Calculated properties

TaTi2W3C3 [P3m1] by PET-OMat-S (machine-learned potential) → single-crystal elastic constant C44 86.54 GPa, Poisson's ratio (Voigt–Reuss–Hill average) 0.294, longitudinal acoustic velocity (polycrystalline average) 5.543 km/s, isotropic aggregate V_S 2.992 km/s, Θ_D (elastic) 423.9 K
WRu5Al4 [P4/mmm] by PET-OMat-S (machine-learned potential) → single-crystal elastic constant C44 120.0 GPa, Poisson's ratio (Voigt–Reuss–Hill average) 0.302, longitudinal acoustic velocity (polycrystalline average) 5.907 km/s, isotropic aggregate V_S 3.144 km/s, Θ_D (elastic) 435.1 K
MgLaCo2P2 [P-3m1] by PBEsol+DMFT → maximum PM-phase persistent d-shell moment 0.177 Bohr magnetons, maximum instantaneous local moment of a d shell 1.352 Bohr magnetons, quasiparticle mass enhancement 1/Z 1.292
Y2LaSi6 [P6/mmm] by DFT (r2SCAN) → volume per atom 19.9 A^3/atom
Rb5BrI4 [I4/mmm] by PET-MAD-S 1.6 (machine-learned potential) → volume per atom 49.0 A^3/atom
ilmenite-type NaMnCl3, ε_biax = -3% in the (11-20) plane by hybrid DFT (HSE06) (remark: without LO-TO splitting) → maximum zone-center phonon frequency (no LO-TO splitting) 251 1/cm
TaWMo2C4 [P3m1] by PET-OMat-S (machine-learned potential) (remark: without LO-TO splitting) → maximum zone-center phonon frequency (no LO-TO splitting) 723 1/cm
V2GaC [R-3m] by DFT-PBEsol → room-temperature resistivity 20.0 micro-ohm cm
CdHgZn2Te2Se2 [P2] by MACE-MPA-0+D3(BJ) (machine-learned potential) → maximum zone-centre vibrational frequency of the computational cell 190.7 1/cm, mixing enthalpy with respect to P-42m CdHgZn2Se4 and P-42m CdHgZn2Te4 16.34 meV atom⁻¹
Pt3Pd2Cu [P-3m1] by DFT-PBEsol → single-crystal elastic constant C33 352.9 GPa, single-crystal elastic constant C44 48.37 GPa, direction-averaged ω_p 6.601 eV, intraband plasma energy for polarisation parallel to the basal plane 7.229 eV, ω_p ∥ c 5.119 eV, mean ρ_0 × λ over crystal directions 5.300 10⁻¹⁶ Ω m²
D0a MoNi3 by optPBE-vdW → volume per atom 12.0 A^3/atom [measured: volume 11.90 Å³/atom (diffraction)]
TaMoVCrC2 [P4mm] by PBEsol+DMFT → maximum PM-phase persistent d-shell moment 0.219 Bohr magnetons, maximum instantaneous local moment of a d shell 1.922 Bohr magnetons, quasiparticle mass enhancement 1/Z 1.167
Pb5SnS4Se2 [P-3m1], ε_biax = -1.2% in the (11-20) plane by r²SCAN+rVV10 → volume per atom 26.4 A^3/atom
Bi4As2Se3 [P-3m1], -2% uniaxial strain along [1-100] by r²SCAN+D3(BJ) → theoretical VBM–CBM gap 0.54 eV
Zr2PbGeS6Se2 [Cm] by DFT (LDA) → heat of formation -1.07 eV/atom
W3MoRh2 [Fmm2] by PBEsol+DMFT → maximum PM-phase persistent d-shell moment 0.120 Bohr magnetons, maximum instantaneous local moment of a d shell 1.773 Bohr magnetons, quasiparticle mass enhancement 1/Z 1.044